First-principles data

| Formula | Space group | Method | Bandgap (r2SCAN, SOC not included) [eV] | experimental value |
|---|---|---|---|---|
| C7H8N2O3S | P-1 | DFT (r2SCAN) | 2.54 | - |
| potassium chromium oxide K₂Cr₂O₇ | C2/c | DFT (r2SCAN) | 3.03 | - |
| SrTi4N6 | Cmcm | DFT (r2SCAN) | 0.66 | - |
| Cs2Mg2W3O12 | P213 | DFT (r2SCAN) | 5.39 | - |
| WOBr4 | I4/m | DFT (r2SCAN) | 1.20 | - |
| barium bismuth phosphide Ba₆BiP₃ | P2₁/m | DFT (r2SCAN) | 0.72 | - |
| half-Heusler ScPtSb | F4̄3m | DFT (r2SCAN) | 0.75 | - |
| KLiSeCl₆ | P312 | DFT (r2SCAN) | 3.22 | - |
| strontium magnesium osmium oxide SrMgOsO₆ | P312 | DFT (r2SCAN) | 1.47 | - |
| lanthanum niobium oxide La₂NbO₅ | I4/m | DFT (r2SCAN) | 2.00 | - |
| Ag4IBr2Cl | I-42m | DFT (r2SCAN) | 1.59 | - |
| HgSiPH | P3m1 | DFT (r2SCAN) | 1.30 | - |
| Tl2SrMgCl6 | R-3 | DFT (r2SCAN) | 4.70 | - |
| Rb4K3O2I3 | Immm | DFT (r2SCAN) | 1.36 | - |
| Rb₂GeOSeS | C2/m | DFT (r2SCAN) | 2.96 | - |
| Cs₃Cd₂Br₅Cl₂ | I4/mmm | DFT (r2SCAN) | 2.28 | - |
| mercury aluminum bromide HgAl₂Br₈ | C2/m | DFT (r2SCAN) | 2.45 | - |
| cadmium palladium oxide Cd₂PdO₄ | Pbam | DFT (r2SCAN) | 0.95 | - |
| C₂H₉Ag₂N₂S₃Sb | Pc | DFT (r2SCAN) | 2.48 | - |
| C10H18BF3NO3PS | P-1 | DFT (r2SCAN) | 3.70 | - |
| RbNaTl2Cl4 | P2/m | DFT (r2SCAN) | 3.41 | - |
| C₆H₂₁Cl₃N₂ | P2₁ | DFT (r2SCAN) | 6.18 | - |
| SrYAuTe₂S | Cmcm | DFT (r2SCAN) | 1.02 | - |
| rubidium yttrium titanium selenide Rb₃Y₃TiSe₈ | R3̄m | DFT (r2SCAN) | 1.13 | - |
| mercury sulfide HgS | Fddd | DFT (r2SCAN) | 0.69 | HgS (P3121): band gap = 2.0 eV (red form) |
| tin niobium oxide Sn₂Nb₂O₇ | C2/m | DFT (r2SCAN) | 1.92 | Sn2Nb2O7 (pyrochlore, cubic, Fd-3m): band gap = 2.22 eV (powder, UV-vis diffuse reflectance) |
| B₈O | Cm | DFT (r2SCAN) | 2.45 | - |
| Rb4Ba2SnP4 | Cc | DFT (r2SCAN) | 0.99 | - |
| barium sulfide Ba₂S₃ | Cm | DFT (r2SCAN) | 2.22 | - |
| C13H13F3O2 | P-1 | DFT (r2SCAN) | 4.00 | - |
| barium magnesium selenide BaMg₂Se₃ | Immm | DFT (r2SCAN) | 2.02 | - |
| CaSbO₃ | R3 | DFT (r2SCAN) | 2.77 | - |